Simulation summary

* boron monophosphide, 2D sheet: r²SCAN lowest optical phonon at the zone centre (negative if imaginary) 306.5 cm⁻¹
* stannic sulfide (space group I-42d): PBE0@PBE calculated band gap 3.3 eV; vs observed: SnS2 (P-3m1): band gap 2.28 eV (single crystal, XPS and inverse photoemission)
* tungsten(IV) sulfide (space group P6_3/mmc), fixed WSe2 cell: r²SCAN+rVV10 (remark: without LO-TO splitting) highest zone-center phonon 414 cm⁻¹; vs observed: unstrained WS2 (P63/mmc): highest zone-centre phonon 438.3 cm⁻¹ (powder, 300 K, infrared reflectance)
* AuIn2Sn2 (space group I4/mmm): optB88-vdW lowest optical phonon at the zone centre (negative if imaginary) 30.48 cm⁻¹
* RuCoSi2 (space group P4/mmm): PET-OMat-S (machine-learned potential) shear modulus (Hill average) 91.94 GPa, Young's modulus (Hill average) 242.5 GPa, elastic constant C11 349.6 GPa, elastic constant C12 171.3 GPa, elastic constant C13 147.4 GPa, elastic constant C33 374.2 GPa
* TiSi2O6 (space group C2), uniaxial strain ε = -1.2% along [010]: PBEsol volume 13 Å³ per atom
* 1T-TiTe2 (space group P-3m1), at 4 GPa: PBE+D3(BJ) density of states within about 0.2 eV of the Fermi level 0.468 states/eV per atom, mean Fermi velocity 4.927 10⁵ m/s, Drude plasma energy (mean over directions) 3.856 eV, Drude plasma energy (in the basal plane) 4.384 eV, Drude plasma energy (along c) 2.483 eV, resistivity times mean free path, ρλ (mean over directions) 17.93 10⁻¹⁶ Ω m²
* CoNi2Si6 (space group Immm), -1% biaxial strain in the (001) plane: LDA lattice constant a 3.722 Å, lattice constant b 5.269 Å, lattice constant c 11.35 Å, density 5.147 g/cm³, mean distance to the nearest neighbour 2.282 Å, shortest distance from Co to its first shell of neighbours 2.277 Å
* InGaSbCl (space group P3m1): rev-vdW-DF2 density of states within about 0.2 eV of the Fermi level 0.281 states/eV per atom
* Fe7Co (space group P-6m2): r²SCAN+rVV10 calculated band gap 0.0 eV
* MnAu (space group Pm-3m), uniaxial strain ε = +0.5% along [001]: vdW-DF density of states within about 0.4 eV of the Fermi level 0.623 states/eV per atom, largest spin moment on one atom 4.197 μB, energy relative to the unstrained cell 0.059 meV/atom, uniaxial stress, positive in tension 0.179 GPa; vs observed: unstrained MnAu (body-centred tetragonal, c/a < 1, P4/mmm): ordered moment 4.2 μB (for Mn)
* RbYAg8 (space group C2/m): PBEsol density of states within about 0.2 eV of the Fermi level 0.329 states/eV per atom
* Sr2FeI6 (space group Fm-3m): LDA volume 32 Å³ per atom
* Mg3S2Se (space group P-3m1), -2% (11-20) biaxial strain: LDA volume 17 Å³ per atom
* Na3Cr4Co5O16 (space group P1): PBE+U magnetic moment 0.5 μB per atom
* yttrium monoaluminate (space group R-3): HSE03 calculated smallest direct gap 6.306 eV
* YInSi2O7 (space group C2): PBEsol volume 12 Å³ per atom
* Hg2P3Cl (space group C2/c), -0.8% uniaxial strain along [100]: PET-OMAD-S (machine-learned potential) volume 21 Å³ per atom
* WMo3O12, 2D sheet: r²SCAN calculated smallest direct gap 2.595 eV
* CsCl-type TlI (space group Pm-3m): r²SCAN electron effective mass 0.31 electron masses
* HgZn3Te4 (space group Cm): LDA (remark: doubtful: it includes the strain energy of another functional's geometry) formation energy -0.3 eV per atom
* PtGe (space group F-43m), at 4 GPa: r²SCAN volume 21 Å³ per atom; vs observed: PtGe (Pnma) at ambient pressure: volume 16.08 Å³/atom (diffraction)
* RuCo3Si4 (space group R3), -2% biaxial strain in the (0001) plane: PBE strain normal to the (0001) plane 1.638 %
* BaSc2SnO6 (space group R32), under 8 GPa pressure: rigid-ion Morse (force field) volume 13 Å³ per atom